Calculated properties

Pt2Rh3Sr (P6/mmm)
functional: r2SCAN
mass density: 12.15 g/cm³
energy above the convex hull of competing phases: 189 meV atom⁻¹
cohesive energy Ec: 5.20 eV/atom
Fermi-level density of states: 0.93 per eV per atom

PtPb2 (Fm-3m)
functional: r²SCAN+rVV10
mass density: 13.38 g/cm³
cohesive energy Ec: 4.31 eV/atom
Fermi-level density of states: 0.44 per eV per atom

PtScSn (P-62c)
functional: PBE
V/N: 19.8 Å^3/atom
lab value: volume 19.13 Å³/atom (diffraction)

Y2NiMnO6 (P21/c)
functional: PBE
theoretical band-gap energy: 1.15 eV
lab value: optical gap 1.68 eV (assuming direct allowed transitions, at an unstated temperature, from a Tauc plot of absorption, on a polycrystal with some impurity phases)

BBeLiO3 (P-1)
functional: HSE06
theoretical band-gap energy: 8.15 eV

Cr3O8 (P21/c)
functional: r2SCAN
ΔEf: -1.79 eV/atom

B6Gd2Ni3 (Cmmm)
functional: r2SCAN
mass density: 7.87 g/cm³
energy above the convex hull of competing phases: 23 meV atom⁻¹
cohesive energy Ec: 5.94 eV/atom
Fermi-level density of states: 0.26 per eV per atom

Pt2Se4Th (I41/a)
functional: r²SCAN+rVV10
ΔEf: -1.02 eV/atom